The (112) surface plane of Ag1 Hf1 Pd1 [I4mm] was studied in r2SCAN, where its E_surf equals 1.80 J/m2.
Y2Ru2Al [Cmmm] was studied in r2SCAN, where its atomic volume equals 21.1 Å³/atom.
cristobalite-type BAsO4 was studied in r2SCAN, where its atomic volume equals 11.4 Å³/atom. Measurements on it find a volume of 11.26 Å³/atom (diffraction).
Within r²SCAN+rVV10, Au1 Se2 Y1 [Pnma] is found to have a formation enthalpy of -1.31 eV atom⁻¹.
GdCo3 [C2/m] was studied in r2SCAN, where its magnetization M equals 0.77 μB/atom. Measurements on GdCo3 (phase not stated) find a saturation moment per atom of 0.55 μB (4.2 K, crystalline compound).
Within r2SCAN, As1 B2 Ca2 Ir5 [P4/mbm] is found to have a mass density of 13.40 g/cm³, an energy above the lowest-energy combination of other phases of 177 meV/atom, a cohesive energy of the solid of 5.99 eV atom⁻¹ and a density of states at the Fermi level of 0.26 per eV per atom.
Within PBEsol, ZrSnS3 [Pnma] is found to have a mass density of 4.40 g/cm³. Experimentally, ZrSnS3 (Pnma) has a density of 4.302 g/cm³ (orthorhombic, calculated from X-ray cell).
The (100) surface plane of cubic ZrN was studied in r²SCAN+rVV10, where its WF equals 2.19 eV. When ZrN (Fm-3m) is measured, the work function is 3.9 eV.
Within r2SCAN, Ir1 Ru1 Si1 [Pnma] is found to have a magnetization M of 0.00 μB/atom.
Si1 Tc1 Zr1 [P-62m] was studied in PBEsol, where its mass density equals 7.66 g/cm³ and its density of states at the Fermi level equals 0.31 per eV per atom.
Hf1 Ir2 La1 [Cmcm] was studied in r²SCAN+rVV10, where its atomic volume equals 20.5 Å³/atom.
B1 Cs2 K2 Pt2 [I4/mmm] was studied in r²SCAN+rVV10, where its mass density equals 3.95 g/cm³, its energy above the lowest-energy combination of other phases equals 52 meV/atom, its cohesive energy of the solid equals 3.28 eV atom⁻¹ and its density of states at the Fermi level equals 0.43 per eV per atom.
TON-type SiO2 at 310 K and 1 bar (Xe alone) was studied in VASP (rev-vdW-DF2), where its isosteric heat of adsorption equals 35.2 kJ mol⁻¹, its barrier for diffusion through the framework equals 0.934 RT and its log10 of the Henry's law constant in mmol/(g bar) equals 1.84.
Within our DFT code (PBEsol), Si: silicon with 2 Cu and 1 Si added, structure 7d8fbf is found to have an energy relative to the starting structure of 0.00 eV.
The (112) surface plane of Cu3 Sc1 [I4/mmm] was studied in r2SCAN, where its E_surf equals 1.45 J/m2.
Within r2SCAN, PoO2 [Fm-3m] is found to have a formation enthalpy of -1.01 eV atom⁻¹. When it is measured, the formation enthalpy is -60 kcal/mol, or -0.867 eV/atom (298 K).
Within r2SCAN, the (041) surface plane of Mg3 Pd1 Pt4 [Pbam] is found to have a WF of 4.55 eV.
Within r2SCAN, C2 Rh1 Th1 [Amm2] is found to have a formation enthalpy of -0.38 eV atom⁻¹.
Me2BCl at 200 °C was studied in our DFT code (PBE-D3), where its ΔEr on the oxide surface equals -0.37 eV, its log10 of the oxide selectivity equals -2.90 and its log10 hole-coating exposure (Pa·s) equals 1.53.
Within r²SCAN+rVV10, Bi1 Cl6 Lu1 [R-3] is found to have a mass density of 4.56 g/cm³, an energy above the lowest-energy combination of other phases of 20 meV/atom and a cohesive energy of the solid of 3.78 eV atom⁻¹.
Within HSE06, Al1 O2 Tl1 [I-42d] is found to have a calculated energy band gap of 3.66 eV.
Within r2SCAN, ordered Ga0.5Al1.5O3 [Pna21] is found to have a mass density of 4.45 g/cm³, an energy above the lowest-energy combination of other phases of 22 meV/atom and a cohesive energy of the solid of 6.04 eV atom⁻¹.
Within r2SCAN, Ho1 Ir1 Si1 [Pnma] is found to have an atomic volume of 17.6 Å³/atom. As measured, it has a volume of 17.53 Å³/atom (diffraction).
Within HSE (33% exact exchange) defect energies in mass action, SnSe, doped with 10^18.68 cm⁻³ Na, grown at 340 °C with anion share 1 is found to have a common logarithm of the number of holes per cubic centimeter of 18.70, a decimal logarithm of the compensation charge density in cm⁻³ of 13.03 and a supersaturation in energy terms of -0.0705 eV.